Simulation summary

Q: What does PBE give for the (010) surface of Ni2GeSi [Pmc21] (16.8 Å film)?
A: The average DOS within approximately ±0.2 eV of the Fermi level is 0.416 states/eV per atom.

Task: estimate the EAM (force field) result for the α-Al(0 0 1) surface (film 4.0 angstroms in thickness).
Answer: surface formation energy 1.00 J m⁻²
Experimentally, Al (Fm-3m) has a mean surface energy of 0.98 J/m² (crystal-vapor).

Q: What does r²SCAN give for Bi substituting for Si (site 1 of 4) in Hf2ZrTiSi4 [Pm] (1 in 16) (remark: doubtful: it includes the strain energy of another functional's geometry)?
A: The substitution energy is 3.48 eV.

Task: estimate the PBEsol result for Co2NiSi6 [I4/mmm].
Answer: average DOS within approximately ±0.4 eV of the Fermi level 0.253 states/eV per atom

Task: estimate the AM05 result for Cd3SSeTe [Cm].
Answer: volume 29.6 Å³ per atom

Task: estimate the HSE06@PBE result for the Li2GeO3(1 0 0) surface [Cmc2_1] (film 9.6 angstroms in thickness).
Answer: theoretical minimum vertical band gap 5.608 eV
In the lab, bulk Li2GeO3 (Cmc21) shows an optical gap of 6.0 eV.

Q: What does BLYP give for YScInN3 [P3m1] (remark: doubtful)?
A: The harmonic mean of the directional hole effective masses is 0.567 m₀.

Q: What does rev-vdW-DF2 give for the YCN(0 1 0) surface [C2/m] (film 9.3 angstroms in thickness)?
A: The theoretical VBM–CBM gap is 0.40 eV.

Task: estimate the PBE result for a neutral nitrogen vacancy in baddeleyite-type TaNO (vs. pure elements, 24 atoms/cell).
Answer: formation enthalpy 2.66 eV

Task: estimate the PBE result for PdTe2 [C2/m].
Answer: lattice parameter a 7.101 Å, unit cell dimension b 4.103 Å, length of lattice vector c 5.201 Å, ρ_calc 7.926 g/cm3, mean NN distance 2.733 Å and mean Pd–neighbor distance (6 nearest neighbors) 2.734 Å
In the lab, PdTe2 (Cd(OH)2 (C6) type, P-3m1) shows a density of 8.3 g/cm³ (single crystal, X-ray density).

Q: What does PBEsol give for the (100) surface of FeB-type TiSi [Pnma] (9.7 Å film)?
A: The average DOS within approximately ±0.2 eV of the Fermi level is 0.557 states/eV per atom.

Q: What does PBE+D3(BJ) give for RhAsI [P3m1] (remark: doubtful)?
A: The length of lattice vector c is 5.380 Å.

Task: estimate the PBE+D3(BJ) result for VSnS2Se2 [Pm].
Answer: volume 21.2 Å³ per atom

Q: What does PET-OMat-S (machine-learned potential) give for an indium substitutional on aluminum (next to 12 Al) in ZnAl2 [P-3m1] (1 out of 16)?
A: The substitution energy is 0.77 eV.

Q: What does rev-vdW-DF2 give for TaTi3C4 [C2/m]?
A: The volume is 10.4 Å³ per atom.

Task: estimate the MACE-MPA-0+D3(BJ) (machine-learned potential) result for neutral copper on the aluminum site in Cu2AlGaO4 [P-3m1] (vs. pure elements, 32 atoms/cell).
Answer: formation enthalpy 6.53 eV